Simulation summary

| crystal | space group | case | theory | calculated band gap [eV] | measured |
|---|---|---|---|---|---|
| Cu2PtCl6 | R-3 | - | r2SCAN+rVV10 | 1.00 | - |
| Cs2NaVTe4 | C2 | - | DFT-HSE06 | 1.46 | - |
| RbTlCl2 | P4/mmm, no. 123 | - | HSEsol | 3.53 | - |
| Cs2PaF7 | Pmmn, no. 59 | - | DFT-r2SCAN | 5.09 | - |
| POBr3 | Pnma, no. 62 | - | HSE06+D3 | 4.70 | - |
| KPdF3 | Pm-3m, no. 221 | - | DFT-HSE06 | 3.61 | - |
| AgInS2 | R-3m, no. 166 | - | DFT-HSE06 | 1.04 | AgInS2 (chalcopyrite, I-42d): band gap = 1.87 eV (300 K) |
| LaSi2 | Cmmm | - | DFT-r2SCAN | 0.00 | LaSi2 (tetragonal, I41/amd): band gap = 0 eV (a metal, no gap) |
| LiSnP | P63mc | - | rev-vdW-DF2 | 0.00 | - |
| K3As5O9 | P31m, no. 157 | - | DFT-r2SCAN | 3.51 | - |
| Cs2PdSe4 | C2/m, no. 12 | start: r²SCAN | GW (G₀W₀@r2SCAN) | 1.65 | - |
| TlI7 | Pba2, no. 32 | - | DFT-HSE06 | 1.29 | - |
| LuBiO3 | Pnma, no. 62 | - | DFT-HSE06 | 2.53 | - |
| IrSi3P3 | Cm, no. 8 | start: r²SCAN | GW (G₀W₀@r2SCAN) | 1.92 | smallest direct gap = 1.8 eV (powder, diffuse reflectance) |
| Zr2Co2Pb | Cmmm, no. 65 | - | DFT-r2SCAN | 0.00 | - |
| BT8 Si | - | - | DFT-HSE06 | 0.15 | Si (cubic, Fd-3m): band gap = 1.12 eV (298 K) |